Simulation summary

With rev-vdW-DF2, we obtain for RuO₄ (ruthenium oxide) in C2/c (under 6 GPa pressure) a cell volume per atom of 12.3 A^3/atom.
With PBEsol, we obtain for CdHgSe2 in P3m1 a cell volume per atom of 28.7 A^3/atom.
Calculations on BaGe (barium germanide) in Cmcm (-2% [001] uniaxial strain) with PBEsol yield a cell volume per atom of 31.6 A^3/atom. Experiment gives unstrained BaGe (Cmcm) a volume of 32.45 Å³/atom (diffraction).
With PBE, we obtain for K₂TiWO₆ (potassium titanium tungsten oxide) in R3m a cell volume per atom of 12.7 A^3/atom.
Calculations on In3Ga3PAs5 in Pmm2 with r2SCAN yield a cell volume per atom of 25.1 A^3/atom.
Calculations on Ni₂Al intermetallic in P3̄m1 with LDA yield a cell volume per atom of 10.9 A^3/atom.
With r2SCAN, we obtain for Ir₄GeSi in R3̄m a cell volume per atom of 15.3 A^3/atom.
With SevenNet-0+D3(BJ) (machine-learned potential), we obtain for W₂SSeTe₂ in P3m1 (-3% (0001) biaxial strain) a cell volume per atom of 20.7 A^3/atom.